Computed values

Calculations on indium gallium phosphide (InGaP2) in P3m1, #156 (biaxial ε_∥ = +1.5%, (0001) plane) with PET-OMat-S+D3(BJ) (machine-learned potential) (remark: without LO-TO splitting) yield an ω_max(Γ) of 361 cm-1. In experiments on unstrained InGaP2 (alloy, F-43m), the highest zone-centre phonon is 372 cm⁻¹ (infrared transmission).
With r²SCAN, we obtain for cadmium zinc telluride (CdZnTe2) in P-4m2, #115 an electron effective mass of 0.10 m_e.
Calculations on GeSnO3 in Pm-3m, #221 with GGA-PBE yield a ν_H of 0.297, a longitudinal wave velocity of the polycrystalline aggregate of 6.458 km/s, an aggregate shear-wave velocity V_S of 3.471 km/s and an elastic-constant Debye temperature T_D of 486.5 K.
With GFN1-xTB (tight binding), we obtain for an atomically thin sheet of Mo2SeS3 (uniaxially strained by -1.2% along a shortest lattice vector) an electron effective mass of 0.56 m_e.